{"formula": "Ga5AlN2Sb4", "sg": "P3m1", "xc": "hybrid DFT (HSE06)", "remark": "doubtful: it includes the strain energy of another functional's geometry", "formation energy [eV per atom]": 0.1}
{"formula": "Ni2CuAl3", "sg": "P-3m1", "xc": "DFT (r2SCAN)", "lowest optical phonon at the zone centre (negative if imaginary) [cm⁻¹]": 126.8}
{"formula": "rock-salt InN", "xc": "HSE03", "calculated band gap [eV]": 0.8, "experiment": "InN (P63mc): band gap 0.7 eV (approximate)"}
{"formula": "HgSbAs", "sg": "R3m", "xc": "DFT-PBEsol", "bulk modulus [GPa]": 28}
{"formula": "TaNb2P5", "sg": "Cmc21", "xc": "DFT-PBEsol", "formation energy [eV per atom]": -0.4}
{"formula": "GeTe", "sg": "Cmcm", "xc": "SCAN+rVV10", "density of states within about 0.2 eV of the Fermi level [states/eV per atom]": 0.192, "mean Fermi velocity [10⁵ m/s]": 5.679}
{"formula": "Cu2InScO4", "sg": "P2/m", "xc": "hybrid DFT (HSE06)", "calculated smallest direct gap [eV]": 2.849}
{"formula": "TaWNb2C4", "sg": "Pmm2", "xc": "DFT (r2SCAN)", "electron-phonon coupling constant λ": 1.100, "electrons' mean free path at 300 K [nm]": 1.925}
{"formula": "HgPb3S3Se", "sg": "R3m", "xc": "hybrid DFT (HSE06)", "calculated band gap [eV]": 1.0}
{"formula": "HfZrInGa", "sg": "P4mm", "xc": "OFR2", "volume [Å³ per atom]": 20}
{"formula": "trigonal Se", "sg": "P3121", "xc": "r²SCAN+D3(BJ)", "volume [Å³ per atom]": 27, "experiment": "volume 27.10 Å³/atom (diffraction)"}
{"formula": "Pd4CuAuSn4", "sg": "C2/m", "xc": "rev-vdW-DF2", "remark": "doubtful: it includes the strain energy of another functional's geometry", "energy of mixing from Pd2AuSn2 and Pd2CuSn2 in the P-3m1 structure [meV/atom]": 2.690}